Calculated properties

## B1 KF, +1.6% biaxial strain in the (111) plane
DD-RSH-CAM results
calculated VBM–CBM gap: 12.40 eV
experimental value: unstrained KF (rocksalt, Fm-3m): band gap 10.7 eV

## O2 Pd1 Tl2 (Cmc2_1)
HLE17 results
calculated VBM–CBM gap: 0.68 eV

## Ag2 O2 S1 (Fdd2)
DFT-PBEsol results
calculated VBM–CBM gap: 0.00 eV

## GaN (R3m)
CAM-B3LYP results
calculated VBM–CBM gap: 6.15 eV
experimental value: GaN (P63mc): band gap 3.5 eV (bulk)

## Sb2 Se2 Te1 (R3m), -1% uniaxial strain along [0001]
HSE06+D3(BJ) results
calculated VBM–CBM gap: 0.39 eV

## B1 KCl
GLLB-SC results
calculated VBM–CBM gap: 9.95 eV
experimental value: band gap 8.5 eV (NaCl type)

## Au2 Co1 S4 Sn1 (I-42m)
DFT-HSE06 results
calculated VBM–CBM gap: 0.00 eV

## ZnIn2Se4 (P-42m), +2% biaxial strain in the (001) plane, other dimensions held
HISS results
calculated VBM–CBM gap: 2.13 eV
experimental value: unstrained ZnIn2Se4 (defect chalcopyrite, I-4): band gap 1.82 eV (298 K)

## Pt1 Rh1 (P-6m2)
PBEsol+DMFT results
calculated VBM–CBM gap: 0.00 eV

## Ga2 Mg1 Sr1 Zn1 (I-4m2), at 4 GPa
DFT-HSE06 results
calculated VBM–CBM gap: 0.00 eV

## alpha-CuInSe2
PBE0 results
calculated VBM–CBM gap: 1.47 eV
experimental value: band gap 1.01 eV (chalcopyrite, quoted experimental gap-composition relation)

## Cu3Au-type Pd3Sn, -1.5% biaxial strain in the (111) plane
DFT-HSE06 results
calculated VBM–CBM gap: 0.00 eV